DFT results

| compound | symmetry | method | volume [Å^3/atom] | expt. |
|---|---|---|---|---|
| Cu2AgZn2Al2 | #12 | r2SCAN | 14 | - |
| SrAgZn11 | #12 | r2SCAN | 16 | - |
| La8CoNiPt2 | P2/m | r2SCAN | 32 | - |
| Ca2MgSi2O7 | #14 | r2SCAN | 12 | Ca2MgSi2O7 (P-421m): volume 12.81 Å³/atom (300 K, diffraction) |
| MgMn4Sn6 | I-42m | r2SCAN | 21 | - |
| Zr2B | #12 | r2SCAN | 17 | - |
| Zr2ON2 | #62 | r2SCAN | 11 | - |
| Ca3Cu2Ga7 | #166 | r2SCAN | 18 | - |
| C10H8CdCl2N2 | C2/c | r2SCAN+rVV10 | 11 | volume 11.91 Å³/atom (293 K, diffraction) |
| Ca2Au17 | #166 | r2SCAN | 20 | - |
| GeSeS | Pmm2 | r2SCAN+rVV10 | 24 | - |
| Sr2FePaO6 | #225 | r2SCAN+U | 14 | - |
| CsRb2UF8 | #119 | r2SCAN+U | 20 | - |
| PuRuF6 | #2 | r2SCAN | 14 | - |
| SrCu2Zn4 | #139 | r2SCAN | 16 | - |
| CdInPuCl6 | #163 | r2SCAN+U | 32 | - |
| Cu5Sn | C2/m | r2SCAN | 13 | - |
| CsK5At6 | #12 | r2SCAN+rVV10 | 49 | - |
| TaNb2W5 | #139 | r2SCAN | 17 | - |
| Sc3Au4Ga2 | #12 | r2SCAN | 18 | - |
| Sr4MgIn2 | #166 | r2SCAN | 38 | - |
| BaAs2O6 | #193 | r2SCAN | 14 | - |
| Ta4Pt3S16 | #12 | r2SCAN+rVV10 | 19 | - |
| Li4ZrF8 | #62 | r2SCAN | 10 | volume 10.03 Å³/atom (293 K, diffraction) |